As measured, ZnTe (F-43m) has a volume of 28.22 Å³/atom (diffraction). When ZnTe (space group F-43m) is calculated with bond-order (force field), the volume is 27 A^3/atom.
When a sheet of SnGeBi2Sb2Te8 is calculated with SCAN (remark: doubtful), the conduction band minimum below the vacuum level is 4.3 eV.